Calculations on orthorhombic Zn$_2$Nb (No. 71) (with the lattice vectors of NbPd$_2$) with r2SCAN meta-GGA (remark: without LO-TO splitting) yield a highest zone-center phonon frequency of 216 cm⁻¹. With GGA-PBEsol, we obtain for cubic K$_3$SbTe$_4$ (No. 217) a bulk modulus of 13 GPa. With vdW-DF-cx, we obtain for tetragonal Hf$_3$Si$_2$ (No. 127) a volume of 17.7 Å³ per atom. With WC, we obtain for orthorhombic SnCoFeMn (No. 47) (with the lattice vectors of MnCoRuSn) a density of states within about 0.2 eV of the Fermi level of 1.241 states/eV per atom, a mean Fermi velocity of 1.929 10⁵ m/s, a spin polarisation near the Fermi level of -14.64 % and a largest spin moment on one atom of 2.995 μB. Calculations on trigonal Zn$_2$HgTe$_3$ (No. 156) (+2.4% [1$\bar{1}$00]/[11$\bar{2}$0] shear strain) with DD-PBE0 yield a calculated band gap of 0.71 eV. Calculations on CoNi2In2 (P3m1) with r2SCAN+SOC yield a density of states within about 0.2 eV of the Fermi level of 0.718 states/eV per atom, a largest spin moment on one atom of 1.642 μB and a largest orbital moment on one atom, in size of 0.065 μB. With HSE06 hybrid DFT, we obtain for tetragonal Sc$_2$LiNaTe$_4$ (No. 82) (with the lattice vectors of NaLiGa$_2$Te$_4$) a calculated band gap of 2.64 eV. Calculations on cubic LaPo (No. 225) with GGA-PBEsol (remark: doubtful) yield a volume of 35.0 Å³ per atom. Calculations on cubic Ni$_7$Fe (No. 225) (with the lattice vectors of FePd$_7$) with r2SCAN meta-GGA yield a mean distance to the nearest neighbour of 2.749 Å and a mean distance from the Ni site to its 12 nearest neighbours of 2.749 Å. Calculations on defect chalcopyrite Ga$_2$MnSe$_4$ (biaxially strained by -1.2% in the (001) plane) with HSE06 hybrid DFT yield a strain normal to the (001) plane of 1.276 %. With r2SCAN+rVV10, we obtain for black P (Cmce) a volume of 19.7 Å³ per atom. In the lab, it shows a volume of 19.03 Å³/atom (293 K, diffraction). Calculations on TaNbCo4B4 (Cmmm) with r2SCAN meta-GGA yield a formation energy of -0.50 eV per atom. With GW (G₀W₀@HSE06), we obtain for monoclinic WZnO$_4$ (No. 13) (+2.4% strain along the [001] axis, no transverse cell relaxation) a calculated smallest direct gap of 4.899 eV. Calculations on hexagonal V$_3$Ta$_2$C$_2$N$_3$ (No. 187) with MACE-MPA-0 (machine-learned potential) yield an elastic constant C44 of 52.15 GPa, a Poisson's ratio (Hill average) of 0.343, a longitudinal speed of sound in a polycrystal of 6.394 km/s, a transverse speed of sound in a polycrystal of 3.127 km/s and an elastic Debye temperature of 485.6 K. With r2SCAN meta-GGA, we obtain for MgSiN2 (Cm) a volume of 10.6 Å³ per atom. With MACE-MPA-0 (machine-learned potential), we obtain for trigonal Sn$_2$LaGe$_2$ (No. 164) a formation energy of -0.28 eV per atom. Calculations on YFe2S3 (P-3m1) with PBEsol+SOC (remark: not the ground state) yield a density of states within about 0.2 eV of the Fermi level of 1.185 states/eV per atom, a largest spin moment on one atom of 3.161 μB and a largest orbital moment on one atom, in size of 0.113 μB. Calculations on orthorhombic FeB (No. 63) (biaxially strained by -1.2% in the (001) plane) with mBEEF yield a density of states within about 0.2 eV of the Fermi level of 0.507 states/eV per atom, a mean Fermi velocity of 3.769 10⁵ m/s, a spin polarisation near the Fermi level of -49.06 %, a largest spin moment on one atom of 1.882 μB, an energy relative to the unstrained cell of 3.895 meV/atom and a mean in-plane stress, positive in tension of -6.613 GPa. When unstrained FeB (Pnma) is measured, the ordered moment is 1.1 μB (for Fe, 4 K, magnetisation). With r2SCAN meta-GGA, we obtain for orthorhombic Au$_2$SrBa$_4$S$_4$O$_4$ (No. 71) a density of 5.928 g/cm³, a mean distance to the nearest neighbour of 2.366 Å, a lattice constant a of 7.641 Å, a lattice constant b of 8.805 Å, a lattice constant c of 10.19 Å and a mean distance from O to its nearest neighbour of 2.065 Å. Calculations on tetragonal B$_3$P$_2$Sb (No. 115) with r2SCAN meta-GGA yield a formation energy of -0.09 eV per atom. Calculations on monoclinic Sn$_3$NbSe$_8$ (No. 10) with r2SCAN+D3(BJ) yield a lowest optical phonon at the zone centre (negative if imaginary) of -56.31 cm⁻¹. With HSE06 hybrid DFT, we obtain for BaMgAsH (P4/nmm) a formation energy of -0.94 eV per atom. With r2SCAN meta-GGA, we obtain for orthorhombic Nb$_2$CN (No. 38) a density of 7.416 g/cm³, a mean distance to the nearest neighbour of 2.105 Å, a lattice constant a of 5.879 Å, a lattice constant b of 9.171 Å, a lattice constant c of 5.279 Å and a mean distance from the Nb site to its first shell of neighbours of 2.170 Å. With GGA-PBEsol, we obtain for rhombohedral AlIn$_3$Sb$_2$As$_2$ (No. 160) a lowest optical phonon at the zone centre (negative if imaginary) of 27.70 cm⁻¹.